PBE predicts that MnFeNi6 [P4/mmm, #123] ((100) in-plane biaxial strain of +0.5%) has a magnetization M of 1.26 μB/atom. PBE gives ZrTiN2 [P4/mmm] a D(E) averaged from about 0.2 eV below to about 0.2 eV above E_F of 0.435 states/eV per atom, an average Fermi velocity of 6.998 10⁵ m/s, a direction-averaged Drude plasma frequency of 7.573 eV, a Drude plasma frequency for light polarized in the basal plane of 7.552 eV, a Drude ħω_p (c-axis component) of 7.615 eV and a ⟨ρλ⟩ (orientational average) of 6.512 10⁻¹⁶ Ω m². PBE+D3(BJ) predicts that In2GaBi3 [C222, #21] (remark: doubtful: it includes the strain energy of another functional's geometry) has an E_f of 0.02 eV per atom. PBE+D3 gives magnesite (MgCO3) [R-3c] (+3.6% uniaxial strain along [11-20]) an E_strain of 7.161 meV atom⁻¹ and a uniaxial stress (tension positive) of 6.453 GPa. PBEsol predicts that ScAl3O6 [Cm, #8] (fixed GaAl3O6 cell) has a directional harmonic mean hole mass ⟨1/m_h*⟩⁻¹ of 0.809 m₀. LDA gives a sheet of In3GaSe3S (-1.5% biaxial strain in its plane) an ionization potential (IP) of 6.03 eV. GW (G0W0 from PBE) predicts that CsKBr2 [P-3m1, #164] has a calculated lowest direct bandgap of 6.651 eV. LDA predicts that Ti2IrCo2Al [Amm2, #38] has a D(E) averaged from about 0.2 eV below to about 0.2 eV above E_F of 0.751 states/eV per atom. HSE06@PBE gives HfO2 [Pca21] a calculated band gap of 6.23 eV. In the lab, HfO2 (amorphous) shows a band gap of 5.7 eV (electron energy loss spectroscopy). B3LYP predicts that yttrium scandate [P3m1, #156] has a calculated band gap of 5.54 eV. As measured, YScO3 (amorphous) has a band gap of 6.0 eV (film). LDA gives Cd3ZnSe4 [Pm, #6] (+2.4% axial strain along [100] at fixed cross-section) a directional harmonic mean hole mass ⟨1/m_h*⟩⁻¹ of 0.135 m₀, an E_strain of 4.534 meV atom⁻¹ and a uniaxial stress (tension positive) of 2.313 GPa. HSE06 gives Pb4S3Se [Imma, #74] (remark: doubtful: it includes the strain energy of another functional's geometry) a relative energy vs. P4/mmm ordering of -0.681 meV atom⁻¹. PBE predicts that LaCu2Si [R-3m, #166] has a D(E) averaged from about 0.2 eV below to about 0.2 eV above E_F of 0.563 states/eV per atom and an average Fermi velocity of 4.898 10⁵ m/s. PET-OMat-S (machine-learned potential) gives Ti3NbCo8 [P-4m2, #115] ([110] axis strained uniaxially by +2%) a mean atomic volume of 12.4 A^3/atom. rev-vdW-DF2 gives LuYAl2O6 [Fm-3m] a mean atomic volume of 10.0 A^3/atom. LDA predicts that In2GaP3 [Imm2, #44] has a mean atomic volume of 23.0 A^3/atom. LDA predicts that Si2GeSn [P3m1, #156] ([11-20] axis strained uniaxially by -3%) has a strain averaged over the two transverse directions of 0.691 %. HSE06@PBE predicts that B1 strontium oxide (at 4 GPa) has a calculated band gap of 5.01 eV. In experiments on SrO (Fm-3m) at ambient pressure, the band gap is 5.7 eV. PBE+D3(BJ) gives MgZn4O5 [R-3m, #166] an electron effective mass m* of 0.20 m₀. PBE+U predicts that TiSiO4 [F-43m] (remark: without LO-TO splitting) has a maximum zone-center phonon frequency (no LO-TO splitting) of 1051 cm-1. PBE gives HfZrMo2N4 [P-6m2] (-2% biaxial strain in the (0001) plane) a calculated band gap of 0.00 eV. PBE+SOC predicts that Cu3In [Pm-3m, #221] (fixed Ag3In cell) has a D(E) averaged from about 0.2 eV below to about 0.2 eV above E_F of 0.363 states/eV per atom and an average Fermi velocity of 10.48 10⁵ m/s. optB88-vdW predicts that Ag2FBr [Amm2] (at 4 GPa) has a D(E) averaged from about 0.2 eV below to about 0.2 eV above E_F of 0.041 states/eV per atom. WC predicts that AlWCO [P3m1, #156] (fixed AlWCN cell) has a calculated band gap of 0.00 eV.